Calculated properties

tetragonal BiOI [P4/nmm], sheet, 2 layers
functional: PBE+D3(BJ)
electron affinity: 4.68 eV

tungsten(IV) sulfide [No. 194], sheet, 3-layer slab
functional: DFT-r2SCAN
electron affinity: 4.03 eV
observed: WS2 (R3m): electron affinity = 3.62 eV (film, 1 layer, inverse photoemission with UPS)

Cd<sub>3</sub>SSe<sub>2</sub> [No. 44], (100) surface, 6.5 Å thick
functional: HSE06@PBE
electron affinity: 3.92 eV

alpha-stannous sulfide [No. 62], sheet, thickness 1 layer
functional: r²SCAN+rVV10
electron affinity: 3.08 eV
observed: SnS (Pnma): electron affinity = 3.65 eV (single crystal, 300 K, XPS and IPES)

CoPAs<sub>2</sub>Cl<sub>2</sub> [No. 5], sheet, 2-layer slab
functional: rev-vdW-DF2
electron affinity: 4.98 eV

cubic germanium(II) telluride [No. 225], (100) surface, 17.9 Å thick
functional: DFT-r2SCAN
remark: doubtful: the cells may differ in a second way, such as a distortion that only some of them made, so their differences needn't come from the stated change
electron affinity: 3.83 eV
observed: GeTe (R3m): electron affinity = 4.2 eV (2e+20 carriers per cm³, from Al-Al2O3-GeTe junction, tunnelling)

CsBiF6, (11-20) film, about 8 Å thick, with H for the outermost F
functional: DFT-PBEsol
electron affinity: 4.36 eV

h-magnesium monoxide [No. 194], (10-10) surface, 15.1 Å thick
functional: HSE06@PBE
electron affinity: 1.85 eV
observed: MgO (Fm-3m): electron affinity = 1 eV

PtPdS<sub>2</sub> [No. 10], (100) surface, 9.2 Å thick
functional: HSEsol
electron affinity: 5.13 eV

θ-aluminum(III) oxide, (110) surface, 11.3 Å thick
functional: HSE06@PBE
electron affinity: 2.40 eV
observed: Al2O3 (amorphous): electron affinity = 3 eV

ditantalum pentoxide [No. 65], (010) surface, 6.5 Å thick
functional: r²SCAN+rVV10
electron affinity: 3.43 eV
observed: Ta2O5 (phase not stated): electron affinity = 3.2 eV

Sb4Se3Te3 [P-1], (110) surface, 14.0 Å film
functional: DFT-PBEsol
electron affinity: 4.54 eV

SnMgSSe [No. 160], (11-20) surface, 7.8 Å thick
functional: vdW-DF2
electron affinity: 3.34 eV

GeSi3 [R3m], (11-20) surface, 7.8 Å film, hydrogen-capped
functional: HSE06@PBE
electron affinity: 3.21 eV

Ge<sub>2</sub>Si<sub>3</sub> [No. 12], (001) surface, H-capped slab of thickness 10.6 Å
functional: PBE0@PBE
electron affinity: 3.05 eV

Sb<sub>2</sub>SeTe<sub>2</sub> [No. 166], sheet, thickness 1 layer
functional: PBE+D3(BJ)
remark: doubtful
electron affinity: 4.02 eV